* CoAuSn8 (C222): DFT (PBEsol) density 8.648 g cm⁻³, average nearest-neighbor distance ⟨dNN⟩ 2.685 Å, unit-cell edge length a 6.407 Å, lattice constant b 11.31 Å, lattice constant c 6.389 Å, avg. NN distance at the Co site (8 neighbors) 2.668 Å
* HgCd5Se5Te (Cm): PET-MAD-S 1.6 (machine-learned potential) modulus of rigidity (Hill average) 14.43 GPa, Young's modulus E in the Hill approximation 39.12 GPa, Poisson's ratio νH in the Hill approximation 0.356, isotropic aggregate VP 3.298 km/s, transverse sound velocity vt of the polycrystalline aggregate 1.561 km/s, elastic Debye temperature θD 168.2 K
* InBr (Cmcm): rev-vdW-DF2 cell volume per atom 32.2 Å³ per atom; vs measured: volume 32.67 Å³/atom (diffraction)
* CeNi4Cd (F-43m): DFT (PBE) calculated E_gap 0.00 eV
* HfZrGe2O8 (C2/m), +1% uniaxial strain along [010]: r2SCAN meta-GGA me* 0.35 m0
* LiAlTaP3 (Ama2), [001], [010] shear strain component = +1.5%: DFT-LDA DOS within ~0.4 eV of EF 0.301 states/eV per atom
* hcp Cd (P63/mmc), +2.25% uniaxial strain along [11-20]: DFT (PBE) (remark: without LO-TO splitting) highest Γ-point phonon frequency 86 cm^-1
* WRe (Pm-3m), 16 GPa: DFT-LDA calculated E_gap 0.00 eV
* CaPbHfTiO6 (Pm), 6 GPa: LAK (remark: doubtful: the cells may differ in a second way, such as a distortion that only some of them made, so their differences needn't come from the stated change) cell volume per atom 12.8 Å³ per atom
* MgZnO2 (P3m1): r2SCAN meta-GGA (remark: doubtful: it includes the strain energy of another functional's geometry) relative energy vs. the R3m polymorph -18.75 meV per atom
* Li6O2ClBr (P4/mmm), -1% isotropic strain within the (001) plane: DFT-LDA cell volume per atom 11.0 Å³ per atom
* hcp lutecium: DFT (PBEsol) (remark: without LO-TO splitting) highest Γ-point phonon frequency 127 cm^-1
* LiLa2FeO6 (R-3), -1.2% isotropic strain within the (0001) plane: HSE06 hybrid DFT maximum spin magnetic moment on a single atom 2.575 μ_B
* Zr2Co21B6 (Fm-3m): SevenNet-0 (machine-learned potential) cell volume per atom 10.2 Å³ per atom; vs measured: volume 10.26 Å³/atom (diffraction)
* Rb2Mn8O17 (C2/m): PBE+U net spin moment 0.89 μ_B/atom
* Cd3SnSe2Te2 (Pmmm): PET-MAD-S 1.6 (machine-learned potential) (remark: without LO-TO splitting) highest Γ-point phonon frequency 133 cm^-1
* Mg3B2O6 (Pnnm): MACE-MPA-0 (machine-learned potential) cell volume per atom 9.6 Å³ per atom; vs measured: volume 9.29 Å³/atom (diffraction)
* NaK3S2 (Fd-3m): DFT-LDA (remark: without LO-TO splitting) highest Γ-point phonon frequency 214 cm^-1
* CdZnS2 (R3m): PBE+D3(BJ) (remark: doubtful: it includes the strain energy of another functional's geometry) energy per atom referenced to the P-4m2 atomic arrangement 15.67 meV per atom
* TlCuO (Cmcm): DFT-LDA (remark: doubtful: the gap is so narrow that the bands may be inverted) mh* (harmonic average over directions) 0.305 m0
* GeZrO4 (P-4m2): DFT (PBEsol) cell volume per atom 10.6 Å³ per atom; vs measured: GeZrO4 (I41/a): volume 10.41 Å³/atom (diffraction)
* TiNbC2 (P4/mmm): DFT (PBEsol) density 6.518 g cm⁻³, average nearest-neighbor distance ⟨dNN⟩ 2.182 Å, unit-cell edge length a 3.102 Å, lattice constant c 4.364 Å, avg. NN distance at the Nb site (6 neighbors) 2.189 Å
* Au2InSn (P4/mmm): PET-OMat-S (machine-learned potential) (remark: doubtful: it relaxed to a cell whose proportions differ from the given one's by over 8%; without LO-TO splitting) highest Γ-point phonon frequency 104 cm^-1
* aurous chloride, atomically thin sheet, isotropic in-plane strain of -1%: HSE06 hybrid DFT ionization potential (IP) 6.54 eV